DFT results

Formula, Space group, Case, Theory, Remark, Result, lab value
PdSSi, Pca21, -, r2SCAN+rVV10, without LO-TO splitting, highest-frequency Γ mode without LO–TO splitting 455 cm⁻¹, -
Br4La4Os, C2/c, -, DFT (r2SCAN), -, magnetic moment 0.0 μB/atom, -
vacancy-ordered double perovskite Cs2I6Te, -, -, "r2SCAN, of the electrons alone, at long wavelengths", -, n_max − n_min 0.000; n 2.285, -
Al2CoY, Cmcm, -, DFT (PBE), -, heat of formation -0.5 eV/atom, -
baddeleyite-type NNbO, -, -, G0W0 with the Wannier-Mott model (from r2SCAN), "estimated for the indirect exciton, with the direct one at 2.57 eV, and with the binding by the Wannier-Mott model", calculated G0W0+BSE optical gap 2.40 eV, NNbO (P21/c): band gap 2.1 eV (film)
HoLa3O4Te2, Amm2, temperature: 300, DFT (r2SCAN), -, r2SCAN BTE lattice thermal conductivity along c at 300 K 1.86 W/mK, -
MgSn3Sr, I4mm, -, DFT (r2SCAN), -, magnetic moment 0.0 μB/atom, -
Cl3Sc, R-3, -, hybrid DFT (HSE06), -, calculated VBM–CBM gap 5.2 eV, -
GeS2, P42/nmc, -, hybrid DFT (HSE06), -, calculated VBM–CBM gap 2.3 eV, "GeS2 (amorphous): optical gap 3.07 eV (298 K, Tauc gap)"
K2NiPt2Te4, Fmmm, -, hybrid DFT (HSE06), -, calculated VBM–CBM gap 0.9 eV, -
Os2P2Sr, I4/mmm, -, linear response in PBEsol, -, λ_e-ph 0.47, -
LiMgPd2, Fm-3m, -, DFT (r2SCAN), -, "phonon-limited resistivity at 300 K along the most conductive direction (r2SCAN) 2.99 μΩ cm; resistivity anisotropy ρ_max/ρ_min (r2SCAN) 1; r2SCAN electron-phonon resistivity at 77 K in the Ziman approximation 0.51 μΩ cm; phonon-limited temperature coefficient of resistivity α (r2SCAN, 300 K) 0.37 % per K; τ_Drude (300 K, r2SCAN) 37.0 fs; intraband plasma energy at the r2SCAN level 6.64 eV", -
AlGeNaO4, P63, -, r2SCAN+rVV10, -, ρ 3.39 g cm⁻³; decomposition energy (negative if stable) 28 meV/atom; E_coh 5.35 eV/atom, -
Al5B4Mo4Ni3, Pmmm, -, "a learned potential, at 300 K with vibrations, on a structure that the potential relaxed and DFT didn't", -, "finite-temperature volume V at 300 K (MLIP, vibrations included) 11.59 Å³/atom", -
BiBrS, P3m1, -, r2SCAN+D4, -, m_e* 0.56 m₀, -
InNbO6Ti, P42nm, -, hybrid DFT (HSE06), -, heat of formation -2.6 eV/atom, -